In experiments on MnNa2Ge2Se6 (I4/mcm), the volume is 26.19 Å³/atom (153 K, diffraction). With MS2, we obtain for MnNa<sub>2</sub>Ge<sub>2</sub>Se<sub>6</sub> in I4/mcm an average volume per atom of 26 Å3/atom.

Experiment gives Tl2TeI6 (P21/c) a volume of 40.12 Å³/atom (diffraction). Calculations on Tl2TeI6 in P21/c with r2SCAN+D3 yield an average volume per atom of 41 Å3/atom.